First-principles data

When TiRh2Ni (space group P4/mmm) is calculated with HSE06, the density of states within about 0.2 eV of the Fermi level is 0.574 states/eV per atom and the mean Fermi velocity is 4.671 10⁵ m/s.
We ran r²SCAN on hexagonal vanadium metal (space group P6/mmm, #191) and found that its density of states within about 0.2 eV of the Fermi level is 1.135 states/eV per atom, its mean Fermi velocity is 3.564 10⁵ m/s, its Drude plasma energy (mean over directions) is 6.034 eV, its Drude plasma energy (in the basal plane) is 4.952 eV, its Drude plasma energy (along c) is 7.758 eV and its resistivity times mean free path, ρλ (mean over directions) is 5.891 10⁻¹⁶ Ω m². In the lab, V (Im-3m) shows a plasma energy of 5.16 eV (Drude fit by eye to infrared optical constants), a plasma energy of 4.9 eV (295 K, Drude fit) and a plasma energy of 4.92 eV (from infrared Drude fit, optical).